| crystal | space group | theory | result | expt. |
|---|---|---|---|---|
| LaBiS2I2 | Pmm2 | r²SCAN+D4 | volume 38.0 Å³/atom | - |
| rutile GeO2 | - | DFT (r2SCAN) | volume 9.4 Å³/atom | volume 9.23 Å³/atom (diffraction) |
| NaTbMo2O8 | I-4 | DFT (r2SCAN) | density ρ 5.49 g cm⁻³ | - |
| Y2H2Se | P-3m1 | DFT (r2SCAN) | magnetization M 0.00 μ_B/atom | - |